We ran r2SCAN on Zr2MgO5 (Cmcm, #63) (remark: doubtful) and found that its harmonic mean of the directional hole effective masses is 1.200 m_0.
When GaIn2P2As (P3m1, #156) is calculated with PBEsol (remark: doubtful: the gap is so narrow that the bands may be crossed or inverted), the calculated minimum vertical band gap is 0.045 eV.
We ran PBE on Cr2CuScS4 (P4/mmm, #123) and found that its formation energy is -0.64 eV atom⁻¹.
When SiGeO4 (Cmmm) is calculated with PBEsol, the formation energy is -2.28 eV atom⁻¹.
We ran AM05 on SrCu2S2 (I4/mmm) (on the lattice of BaCu2S2) and found that its compression modulus is 56 GPa.
We ran r2SCAN+rVV10 on TaHf2S3Se3 (P3m1, #156) (-3.6% biaxial strain in the (0001) plane) and found that its mean density of states in a window of roughly ±0.2 eV centred on EF is 0.263 states/eV per atom.
We ran rSCAN on ordered TiVSi1.5Ge0.5 (Pmm2, #25) (+3% uniaxial strain along [001]) and found that its mean density of states in a window of roughly ±0.2 eV centred on EF is 0.616 states/eV per atom.
We ran r2SCAN on AuPd2 (Immm, #71) (+2.25% shear strain between [100] and [010]) and found that its mean density of states in a window of roughly ±0.2 eV centred on EF is 1.214 states/eV per atom, its elastic strain energy is 1.781 meV atom⁻¹ and its tangential stress is 1.582 GPa.
When Sn2ZrS3Se3 (P3m1, #156) is calculated with HSE06, the calculated Eg is 1.18 eV.
We ran PET-MAD-S 1.6 (machine-learned potential) on AlGa2N3 (P3m1, #156) (+1% biaxial strain in the (0001) plane) and found that its V/N is 11.2 Å³ per atom.
We ran MACE-MPA-0 (machine-learned potential) on PdNi3Mn4 (Im-3m, #229) and found that its G_VRH is 60.49 GPa, its Hill-averaged Young's modulus is 161.5 GPa, its maximum zone-centre phonon frequency ω_max of the modelled cell is 282.1 cm⁻¹ and its νH is 0.335.
When Al3CuCo (I4mm, #107) (+2% biaxial strain in the (001) plane) is calculated with CHGNet 0.3.0 (machine-learned potential), the elastic strain energy is 2.102 meV atom⁻¹ and the average of the two in-plane principal stresses (tension taken as positive) is 1.292 GPa.
When InCuPI (I2_12_12_1, #24) (+1.5% shear strain between [010] and [001]) is calculated with PBE (remark: doubtful: the gap is so narrow that the bands may be inverted), the electron effective mass m* is 0.06 m_0.
We ran revPBE on Na6SbBi (P-6m2) (+2% uniaxial strain along [0001]) and found that its elastic strain energy is 1.330 meV atom⁻¹ and its σ_uniaxial (tensile > 0) is 0.692 GPa.
When ordered W0.75Mo0.25O3 (P4, #75) (-0.75% biaxial strain in the (001) plane) is calculated with MACE-MPA-0 (machine-learned potential), the elastic strain energy is 0.762 meV atom⁻¹ and the average of the two in-plane principal stresses (tension taken as positive) is -1.182 GPa.
When Zn2As3I (C2/c, #15) is calculated with PBE, the density is 5.484 g/cc, the average nearest-neighbour interatomic distance is 2.536 Å, the cell length a is 8.090 Å, the lattice parameter b is 9.375 Å, the lattice parameter c is 7.820 Å and the β angle of the conventional unit cell is 99.89 °.
We ran PBEsol on NbWSi4 (Cmmm, #65) and found that its mean density of states in a window of roughly ±0.2 eV centred on EF is 0.263 states/eV per atom.
In the lab, LiBr (Fm-3m) shows a volume of 20.81 Å³/atom (diffraction). We ran SCAN on rock-salt LiBr and found that its V/N is 20.6 Å³ per atom.
We ran PBE on NiPdPt2Co2 (C2/m, #12) (at 1.5 GPa) and found that its V/N is 13.3 Å³ per atom.
When unstrained Ta2O5 (phase not stated) is measured, the band gap is 4.2 eV (300 K). We ran PBE on Ta2O5 (Pmmn, #59) (-1.5% biaxial strain in the (001) plane, other dimensions held) and found that its calculated Eg is 2.45 eV.
When LuAuGe (P63mc) is calculated with PW91 (remark: doubtful), the mean density of states in a window of roughly ±0.2 eV centred on EF is 0.139 states/eV per atom.
Measurements on BiTe (P-3m1) find a highest zone-centre phonon of 128 cm⁻¹ (film, Raman at room temperature). When BiTe (Fm-3m) (+1.5% biaxial strain in the (110) plane) is calculated with LDA (remark: without LO-TO splitting), the highest-frequency Γ mode without LO–TO splitting is 108 cm⁻¹.
We ran PET-OMat-S (machine-learned potential) on VHfO4 (Cmmm, #65) (+2.25% uniaxial strain along [001]) and found that its V/N is 11.6 Å³ per atom.
When MnHgTe2 (P-4m2, #115) is calculated with PBE, the maximum spin magnetic moment on a single atom is 4.093 μ_B.
When NaCl-type LiH (-3% biaxial strain in the (111) plane) is calculated with HSE06@PBE, the calculated minimum vertical band gap is 3.927 eV.
We ran rSCAN on Mn3Co3GaGe (P4mm) (+2% uniaxial strain along [001]) and found that its net magnetic moment μ is 1.57 Bohr magnetons per atom.
When Sn2Pd2Li (P4/nmm, #129) is calculated with PBEsol, the formation energy is -0.38 eV atom⁻¹.
Experiment gives Fe (Im-3m) at ambient pressure a volume of 11.84 Å³/atom (diffraction). When hcp Fe (P63/mmc) (at 6 GPa) is calculated with SevenNet-0 (machine-learned potential), the V/N is 10.0 Å³ per atom.
When AlGa2Sb3 (P3m1, #156) is calculated with SevenNet-l3i5 (machine-learned potential), the V/N is 29.8 Å³ per atom.
We ran PBEsol on MnFe2Pd4Pt5 (Pmm2) and found that its mean density of states in a window of roughly ±0.4 eV centred on EF is 0.918 states/eV per atom, its electron spin polarization in an energy window around EF is -26.79 % and its maximum spin magnetic moment on a single atom is 3.786 μ_B.
When Ba2TiRuO6 (P4/mmm) (-2% biaxial strain in the (001) plane) is calculated with PBEsol, the V/N is 12.2 Å³ per atom.
When Pd4ZrCaP4 (C2/m, #12) is calculated with revTPSS, the mean density of states in a window of roughly ±0.2 eV centred on EF is 0.339 states/eV per atom.